First-principles data

GW (G0W0 from LDA) gives 1T-hafnium disulphide (P-3m1, #164) a computed band gap of 1.85 eV. When it is measured, the band gap is 2.02 eV (300 K, transmittance and thermoreflectance).
DFT (PBE) predicts that SnSiGe2 (P3m1) (+3% biaxial strain in the (0001) plane, other dimensions held) has a lowest optical phonon at the zone centre (negative if imaginary) of 52.99 cm⁻¹.
DFT (PBEsol) predicts that monoclinic As3 Ga4 P1 (Pc, #7) ((010) in-plane biaxial strain of +1%) has a volume of 22.3 Å³ per atom.
DFT (PBE) predicts that GeGa2S4 (I-4m2) has a volume of 19.4 Å³ per atom.
DFT (PBE) gives triclinic Ge2 Hf1 N4 O2 Si1 (P1, #1) (under uniaxial strain of -1% in the [010] direction) a longest distance from Ge to its first shell of neighbours of 1.883 Å and a mean transverse strain of 0.293 %.
GW (G0W0 from PBE) predicts that tetragonal Al2 As3 Ga2 P1 (P-4m2, #115) ((001) in-plane biaxial strain of -0.5%) has a computed band gap of 1.68 eV.
PET-OMAD-S (machine-learned potential) predicts that rhombohedral lithium indium oxide (LiInO2) (R-3m, #166) (under uniaxial strain of -1.5% in the [0001] direction) (remark: without LO-TO splitting) has a highest zone-center phonon frequency of 475 cm⁻¹.
DFT-LDA gives monoclinic Cr1 O2 Pd1 (C2/m, #12) (under uniaxial strain of -3% in the [010] direction) a density of states within about 0.4 eV of the Fermi level of 0.405 states/eV per atom, a largest spin moment on one atom of 1.958 μB, an energy relative to the unstrained cell of 7.792 meV/atom and a uniaxial stress, positive in tension of -8.013 GPa. Measurements on unstrained Cr1 O2 Pd1 (delafossite, R-3m) find an ordered moment of 2.2 μB (single crystal, for Cr, 2 K, single-crystal neutron diffraction).
GW (G0W0 from PBE) predicts that half-Heusler LiMgP (F-43m, #216) has a computed band gap of 2.33 eV. Experimentally, LiMgP (F-43m) has a band gap of 2.3 eV (cubic MgAgAs type (C1b, half-Heusler), powder, 300 K, UV-Vis diffuse reflectance).
DFT (PBE) gives chalcopyrite AgGaS2 (I-42d) (+2% biaxial strain in the (001) plane) a strain normal to the (001) plane of -2.817 %.
LDA (VWN) predicts that orthorhombic Al1 N3 Sc1 Y1 (Imm2, #44) (P = 4 GPa) has a computed smallest direct gap of 0.938 eV.
DFT (PBEsol) gives TiN (P63/mmc) a volume of 10.9 Å³ per atom. Experiment gives TiN (Fm-3m) a volume of 9.49 Å³/atom (diffraction).